{"compound": "melilite-type Sr2CdGe2OS6", "system": "r2SCAN-optimized structure", "method": "G₀W₀@r2SCAN", "computed lowest direct bandgap [eV]": 4.43, "experimental value": "band gap = 3.13 eV (powder, 295 K, diffuse reflectance)"}
{"compound": "Pb4Ga4GeS12", "space_group": "P-42_1c, #114", "method": "HSE06+D3", "computed lowest direct bandgap [eV]": 3.05, "experimental value": "band gap = 2.35 eV (tetragonal, approximate)"}
{"compound": "CsCl-type CsI", "system": "geometry from r2SCAN plus rVV10 nonlocal correlation", "method": "TASK", "computed lowest direct bandgap [eV]": 6.25, "experimental value": "band gap = 6.4 eV (host lattice of activated phosphor)"}
{"compound": "CeMoO4Cl", "space_group": "Pc, #7", "method": "DFT (PBE)", "computed lowest direct bandgap [eV]": 0.09}
{"compound": "SbTeI", "space_group": "C2/m", "method": "revPBE+D3", "computed lowest direct bandgap [eV]": 0.95}
{"compound": "marcasite-type OsP2", "system": "r2SCAN-optimized structure", "method": "CAM-B3LYP", "computed lowest direct bandgap [eV]": 4.38}
{"compound": "alpha-Al2O3", "space_group": "R-3c, #167", "system": "r2SCAN-optimized structure", "method": "an optimally tuned hybrid", "computed lowest direct bandgap [eV]": 9.85, "experimental value": "band gap = 8.8 eV (α, direct)"}
{"compound": "olivine Tm2ZnS4", "system": "r2SCAN-optimized structure", "method": "HLE17", "remark": "4f levels left out", "computed lowest direct bandgap [eV]": 2.99, "experimental value": "band gap = 3.6 eV (olivine type)"}
{"compound": "hydroxyl topaz (Al2SiO4(OH)2)", "space_group": "Pnma, #62", "method": "r2SCANh", "computed lowest direct bandgap [eV]": 7.40}
{"compound": "chalcopyrite AgInS2", "system": "r2SCAN-optimized structure", "method": "PBE0", "computed lowest direct bandgap [eV]": 2.11, "experimental value": "band gap = 1.9 eV (chalcopyrite, 298 K, low-temperature form)"}
{"compound": "InCl3", "space_group": "C2/m, #12", "method": "B3LYP", "remark": "it relaxed far from the starting structure", "computed lowest direct bandgap [eV]": 5.28}
{"compound": "NaYTe4O10", "space_group": "P42/nbc", "system": "on the r2SCAN structure", "method": "TASK", "computed lowest direct bandgap [eV]": 4.50}
{"compound": "Cs2In2(Te4O10)(TeO3)2", "space_group": "P-1, #2", "system": "r2SCAN-optimized structure", "method": "G₀W₀@r2SCAN, plus r2SCAN's shift by spin-orbit coupling", "computed lowest direct bandgap [eV]": 5.24}
{"compound": "Pb2O3", "space_group": "P2_1/c, #14", "system": "r2SCAN-optimized structure", "method": "PBE0", "computed lowest direct bandgap [eV]": 2.86}
{"compound": "rhombohedral AgTaO3", "space_group": "R3c, #161", "method": "r2SCANh", "computed lowest direct bandgap [eV]": 3.30}
{"compound": "zinc-blende BeSe", "method": "PBE0", "computed lowest direct bandgap [eV]": 6.11, "experimental value": "smallest direct gap = 5.5 eV (zincblende, direct gap at zone centre)"}
{"compound": "LaSbS2Br2", "space_group": "P2_1/c, #14", "system": "geometry from r2SCAN plus rVV10 nonlocal correlation", "method": "r2SCAN0", "computed lowest direct bandgap [eV]": 3.93}
{"compound": "orthorhombic LaFeO3", "space_group": "Pnma", "method": "DFT (r2SCAN)", "computed lowest direct bandgap [eV]": 1.72}
{"compound": "Pb5(PO4)3Cl", "space_group": "P63/m", "method": "HSE06, corrected for spin-orbit coupling", "computed lowest direct bandgap [eV]": 4.46}
{"compound": "NaSb", "space_group": "P2_1/c, #14", "method": "r2SCAN+rVV10", "computed lowest direct bandgap [eV]": 0.88, "experimental value": "band gap = 0.82 eV"}
{"compound": "MgBr2", "space_group": "P-3m1, #164", "method": "DFT (PBEsol)", "computed lowest direct bandgap [eV]": 4.40, "experimental value": "band gap = 8.2 eV"}
{"compound": "KPb2Cl5", "space_group": "P21/c", "method": "DFT (LDA)", "computed lowest direct bandgap [eV]": 3.57, "experimental value": "band gap = 4.79 eV (monoclinic)"}
{"compound": "InF3", "space_group": "R-3c, #167", "system": "r2SCAN-optimized structure", "method": "DD-r2SCANH with spin-orbit coupling", "computed lowest direct bandgap [eV]": 9.85, "experimental value": "band gap = 8.2 eV"}
{"compound": "demicheleite-(Br) (BiSBr)", "space_group": "Pnma", "system": "on the r2SCAN+rVV10 structure", "method": "QSGW", "computed lowest direct bandgap [eV]": 3.41, "experimental value": "BiSBr (Pnma): smallest direct gap = 1.97 eV (nanostructure, diffuse reflectance)"}
{"compound": "ZrSe3", "space_group": "P21/m", "system": "on the r2SCAN+rVV10 structure", "method": "r2SCAN0", "computed lowest direct bandgap [eV]": 2.20}
{"compound": "fluorite CaF2", "method": "vdW-DF-cx", "computed lowest direct bandgap [eV]": 7.69, "experimental value": "smallest direct gap = 12.1 eV (far-UV reflectance)"}
{"compound": "chalcopyrite CdGeAs2", "system": "geometry from r2SCAN plus rVV10 nonlocal correlation", "method": "r2SCANh", "computed lowest direct bandgap [eV]": 0.60, "experimental value": "band gap = 0.53 eV"}
{"compound": "corundum-type Co4Nb2O9", "method": "HSEsol", "computed lowest direct bandgap [eV]": 3.16}
{"compound": "Ag2MoI4O14", "space_group": "C2/c, #15", "method": "HSE06, corrected for spin-orbit coupling", "computed lowest direct bandgap [eV]": 3.63}
{"compound": "cubic Y2O3", "method": "B3LYP", "computed lowest direct bandgap [eV]": 6.02, "experimental value": "band gap = 5.5 eV (bixbyite)"}
{"compound": "BaV2O6·H2O", "space_group": "P2_12_12_1, #19", "method": "DFT (r2SCAN)", "computed lowest direct bandgap [eV]": 3.55}
{"compound": "half-Heusler LiCdP", "space_group": "F-43m, #216", "system": "r2SCAN-optimized structure", "method": "G₀W₀@r2SCAN", "computed lowest direct bandgap [eV]": 1.44, "experimental value": "band gap = 1.3 eV (half-Heusler)"}